compound & symmetry & system & theory & remark & result & expt. \\
\hline
KCrF6 & No. 148 & - & r²SCAN+U & - & ρ 3.09 g cm⁻³; E_compound − E_competing phases -53 meV per atom & - \\
Sc3Rh4Ge4 & No. 71 & - & r2SCAN meta-GGA & - & ρ 7.68 g cm⁻³; E_compound − E_competing phases 57 meV per atom; energy of cohesion 5.42 eV per atom; N(E_F) 0.48 per eV per atom & - \\
SrCr2O4 & No. 13 & - & r²SCAN+U & - & heat of formation -2.64 eV per atom & - \\
La2Ni2O5 & No. 65 & - & r²SCAN+U & - & total magnetic moment per atom 0.00 Bohr magnetons per atom & - \\
LuB3O6 & No. 146 & - & r2SCAN meta-GGA & - & ρ 6.36 g cm⁻³; energy of cohesion 6.83 eV per atom & - \\
Co2O(PO4) & I41/amd & - & r²SCAN+U & the magnetic order is undecided & total magnetic moment per atom 0.25 Bohr magnetons per atom & - \\
NaZnScF6 & No. 102 & - & r2SCAN meta-GGA & - & ρ 3.57 g cm⁻³ & - \\
MnPdAu & I4mm & - & r2SCAN meta-GGA & - & cell volume per atom 15.7 Å^3/atom & - \\
Ta2Fe3Si & P63/mmc & - & r2SCAN meta-GGA & - & maximum atomic magnetic moment μ_max 2.13 Bohr magnetons; μ_0M_s 0.00 T; modulus of the electron spin polarization P(E_F) 0.0 %; energy by which FM order is favored over the best competing order -16.6 meV per magnetic atom & - \\
MnFeO3 & No. 2 & - & r²SCAN+U & - & maximum atomic magnetic moment μ_max 3.88 Bohr magnetons; μ_0M_s 0.23 T; energy by which FM order is favored over the best competing order -147 meV per magnetic atom & - \\
Ba2TiO4 (dibarium titanate) & No. 42 & - & r2SCAN meta-GGA & - & ρ 5.96 g cm⁻³; E_compound − E_competing phases 15 meV per atom; energy of cohesion 6.15 eV per atom & Ba2TiO4 (P21/c): density = 5.3 g/cm³ (pycnometric) \\
ThZrO4 & No. 15 & - & HSE06 hybrid DFT & - & total magnetic moment per atom 0.00 Bohr magnetons per atom & - \\
KLu2F7 & P4/mbm & - & r²SCAN+rVV10 & - & cell volume per atom 15.1 Å^3/atom & - \\
LiCa3VO5 & No. 5 & - & r²SCAN+U & the magnetic order is undecided & total magnetic moment per atom 0.20 Bohr magnetons per atom & - \\
K2MgSc2S5 & R3m & - & HSE06 hybrid DFT & - & calculated smallest valence-to-conduction band separation at the same k-point 2.92 eV & - \\
LaCo2As2 & I4/mmm & - & DFT-LDA & - & maximum atomic magnetic moment μ_max 0.67 Bohr magnetons; μ_0M_s 0.21 T; modulus of the electron spin polarization P(E_F) 11 %; energy by which FM order is favored over the best competing order 7 meV per magnetic atom & net moment = 0.176 μB/atom (with 1.98 Co atoms per formula unit, at 10 K, from the magnetisation in a field, on a polycrystal) \\
Ra4BiAsO & No. 129 & - & r2SCAN meta-GGA & - & total magnetic moment per atom 0.00 Bohr magnetons per atom & - \\
MnP2O7 & No. 4 & - & r²SCAN+rVV10 & - & heat of formation -2.25 eV per atom & - \\
Fe2CoP & No. 82 & - & r2SCAN meta-GGA & - & heat of formation -0.27 eV per atom & - \\
LiLaAl & Imma & - & r2SCAN meta-GGA & - & ρ 4.07 g cm⁻³; E_compound − E_competing phases 50 meV per atom; energy of cohesion 3.29 eV per atom; N(E_F) 0.59 per eV per atom & - \\
MnNiBeAl & No. 216 & - & a learned potential, on a structure that the potential relaxed and DFT didn't & - & mean atomic volume of the structure optimised with a machine-learned potential and not with DFT 11.58 Å^3/atom; formation energy from a machine-learning potential on its own relaxed structure without DFT relaxation -0.262 eV per atom; energy relative to competing phases from a machine-learning potential, on a geometry optimized with the potential but not with DFT 158 meV per atom & - \\
AgVF7 & P21 & element: Ag & PBEsol+U+V & - & average linear-response Hubbard U 6.66 eV; average metal–ligand intersite Hubbard V from linear response 1.15 eV; d character of the VBM (PBEsol+U+V) 23 % & - \\
ZnPt(CN)6 & Fm-3m & - & r2SCAN meta-GGA & - & total magnetic moment per atom 0.00 Bohr magnetons per atom & - \\
pyrochlore Ca2Ru2O7 & - & - & r2SCAN meta-GGA & - & heat of formation -1.97 eV per atom & - \\
Li2CrMoS4 & No. 10 & - & r2SCAN meta-GGA & - & heat of formation -1.13 eV per atom & - \\
Tl2Hg3Se3S & No. 2 & - & HSE06 hybrid DFT & - & calculated smallest valence-to-conduction band separation at the same k-point 2.08 eV & - \\
La3SnN & No. 221 & - & HSE06 hybrid DFT & - & cell volume per atom 26.6 Å^3/atom & - \\
Ra2LaBiO6 & No. 148 & - & HSE06 hybrid DFT & - & calculated smallest valence-to-conduction band separation at the same k-point 3.76 eV & - \\
Ca2SiS4 (calcium thiosilicate) & No. 227 & - & r2SCAN meta-GGA & - & total magnetic moment per atom 0.00 Bohr magnetons per atom & - \\
Ca3HgTl & No. 107 & - & r2SCAN meta-GGA & - & heat of formation -0.48 eV per atom & - \\
BiTeI (bismuth tellurium iodide) & No. 156 & - & QSGW with the vertex & - & fundamental gap from vertex-corrected quasiparticle self-consistent GW 1.88 eV; minimum direct band gap from QSGW with vertex corrections 1.92 eV & band gap = 0.36 eV (trigonal polar layered, optical spectroscopy); BiTeI (P-3m1): band gap = 0.38 eV \\
Ti2NbN2 & No. 71 & - & r2SCAN meta-GGA & - & cell volume per atom 11.7 Å^3/atom & - \\